According to vdW-DF-cx, the (11-20) rhombohedral ordered In0.5Ga0.5N surface [R3m] (t_film = 10.2 Å) (remark: doubtful: it includes the strain energy of another functional's geometry) has a γ_surf of 1.54 J/m². At the DFT (LDA) level, an antimony atom occupying a sulfur lattice site (site 1 of 2) in a sheet of ordered GeS0.5Se0.5 (25% Sb-doped) (remark: doubtful) shows a work function Φ of 4.55 eV. At the DFT (PBE) level, a (010) slab of monoclinic VNbO4 (vanadium niobium oxide) [P2_1/c] (t_film = 7.1 Å) (remark: doubtful: it includes the strain energy of another functional's geometry) shows a γ_surf of 0.95 J/m². At the DFT (LDA) level, a (010) slab of orthorhombic HfZrWN3 (hafnium zirconium tungsten nitride) [Imm2] (t_film = 8.9 Å) (remark: doubtful: it includes the strain energy of another functional's geometry) shows a γ_surf of 1.90 J/m². At the PW91 level, the (010) surface of MgBe3O4 [Cm] (5.7 Å film) shows a theoretical direct gap Eg,dir of 4.033 eV. At the PET-OMat-S (machine-learned potential) level, a (100) slab of tetragonal Li2FeNiO4 (lithium iron nickel oxide) [I-4m2] (t_film = 5.9 Å) shows a γ_surf of 0.65 J/m². At the DFT (PBEsol) level, a neutral B interstitial in WMoN2 [P63/mmc] (32-atom cell, from the pure elements) shows an E_f of 4.24 eV. At the PBE+U level, a fluorine atom occupying an oxygen lattice site in monoclinic sodium cuprate(III) [C2/m] (25% F-doped) shows a theoretical maximum bandgap in the neighbourhood of the Fermi energy of 1.943 eV and a theoretical E_LUMO − E_HOMO of 0.000 eV. At the DFT (PBE) level, trigonal HgTiN2 (mercury titanium nitride) [P3m1] shows an electron effective mass of 0.45 m_e. According to PET-OMat-S (machine-learned potential), Te substituting for Sb in In4P2AsSb [P-42m] (1 in 4) has an energy of substitution of -0.54 eV. According to DFT (r2SCAN), the (110) surface of PtNiSi2 [P4mm] (4.6 Å film) (remark: doubtful: the cells may differ in a second way, such as a distortion that only some of them made, so their differences needn't come from the stated change) has a γ_surf of 0.80 J/m². According to WC, rhombohedral Ti3AgCuTeP6O24 [R3] (remark: doubtful: it includes the strain energy of another functional's geometry) has a ΔE_mix vs. R3 Cu2Ti3TeP6O24 and R3 Ag2Ti3TeP6O24 of 6.957 meV atom⁻¹. At the DFT (PBE) level, an indium atom occupying a silicon lattice site in trigonal Zr3Cu4Si2 (zirconium copper silicide) [P31m] (substitution level 1/6) shows a DOS near EF (about ±0.4 eV) of 0.436 states/eV per atom. According to hybrid DFT (HSE06), orthorhombic magnesium dichloride [Pmma] has a theoretical direct gap Eg,dir of 5.820 eV. In experiments on MgCl2 (R-3m), the band gap is 7.5 eV (estimated from Cl K X-ray emission and absorption spectra). At the rSCAN level, the (010) orthorhombic Al2GaAsSb2 surface [Imm2] (t_film = 19.1 Å) shows an electron affinity (EA) of 4.31 eV. According to DFT (LDA), the (10-10) hexagonal iron(II) selenide surface [P6_3mc] (t_film = 13.5 Å) (remark: not the ground state) has a DOS near EF (about ±0.2 eV) of 1.225 states/eV per atom, a spin polarisation in the vicinity of the Fermi level of -41.64 % and a maximum spin magnetic moment on a single atom of 2.709 μB. According to DFT (PBEsol), the (11-20) 1H-AlCaSi surface (t_film = 4.2 Å) (remark: doubtful: it includes the strain energy of another functional's geometry) has a γ_surf of 1.13 J/m². At the PBE+D2 level, a (010) slab of orthorhombic TiNbSi4 (titanium niobium silicide) [Amm2] (t_film = 7.0 Å) (remark: doubtful: it includes the strain energy of another functional's geometry) shows a γ_surf of 2.20 J/m². At the PBE+D3 level, the (110) surface of chalcopyrite CuInSe2 [I-42d] (8.2 Å film) shows an E_vac − E_VBM of 4.99 eV. Experimentally, CuInSe2 (I-42d) has an ionisation energy of 5.65 eV (single crystal, (011) face, photoelectron spectroscopy). At the r²SCAN+rVV10 level, an ultrathin sheet of 1T-hafnium disulphide (4-layer stack) shows an E_vac − E_VBM of 6.61 eV. According to r²SCAN+D3(BJ), an ultrathin sheet of monoclinic ordered In0.75Ga0.25Se [Pm] (2-layer stack) has a theoretical band gap of 1.45 eV. At the DFT (PBE) level, the (11-20) CuPt-ordered InP0.5As0.5 surface (t_film = 6.3 Å) shows an electron affinity (EA) of 4.54 eV. At the DFT (PBEsol) level, the (100) monoclinic ordered PbS0.25Se0.5Te0.25 surface [C2/m] (t_film = 21.3 Å) shows an electron affinity (EA) of 4.58 eV. According to PET-OMat-S+D3(BJ) (machine-learned potential), tetragonal ordered In0.2Ga0.8As0.8P0.2 [I-4] has an average volume per atom of 23.3 Å3/atom.